AgBC4PN3 (R3m), -1.2% strain applied along the [11-20] axis by hybrid DFT (HSE06) -> c-axis lattice parameter 10.88 Å, density ρ 1.911 g cm⁻³, average nearest-neighbour interatomic distance 1.380 Å, minimum first-shell coordination distance d_min of N 1.151 Å, longest center-to-vertex distance in the N coordination polyhedron 1.151 Å, mean transverse normal strain 0.484 %
K6Fe2O5 (Cm), -0.8% strain applied along the [001] axis by hybrid DFT (HSE06) -> c-axis lattice parameter 6.646 Å, density ρ 2.682 g cm⁻³
2H-NbS2, +1% strain applied along the [11-20] axis by r²SCAN+D3(BJ) -> c-axis lattice parameter 11.92 Å, density ρ 4.527 g cm⁻³, average nearest-neighbour interatomic distance 2.468 Å, minimum first-shell coordination distance d_min of S 2.468 Å, longest center-to-vertex distance in the S coordination polyhedron 2.475 Å, mean transverse normal strain -0.242 %; vs measured: unstrained NbS2 (2H, P63/mmc): a = 3.31, c = 11.89 Å (diffraction); unstrained NbS2 (hexagonal, P63/mmc): density 4.41 g/cm³
MAX-phase Nb2GaC, +1.6% strain applied along the [11-20] axis by DFT (r2SCAN) -> c-axis lattice parameter 13.46 Å, density ρ 7.635 g cm⁻³, average nearest-neighbour interatomic distance 2.340 Å, minimum first-shell coordination distance d_min of C 2.179 Å, longest center-to-vertex distance in the C coordination polyhedron 2.196 Å, mean transverse normal strain -0.432 %; vs measured: unstrained Nb2GaC (P63/mmc): a = 3.13, c = 13.56 Å (powder), density 7.73 g/cm³